Simulation summary

HSE06 predicts that CuTaS3 (space group P21/m) has a computed band gap of 0.84 eV. In the lab, CuTaS3 (Pnma) shows an optical gap of 1.0 eV (roughly, at an unstated temperature, by diffuse reflectance, on a powder). HSE06 gives ZrRb2S3 (space group Cmcm, orthorhombic) a computed band gap of 2.62 eV. r2SCAN predicts that SrY2Ga6 (space group P6/mmm) has a computed band gap of 0.00 eV. HSE06 gives GeO (space group P212121, orthorhombic) a computed band gap of 1.64 eV.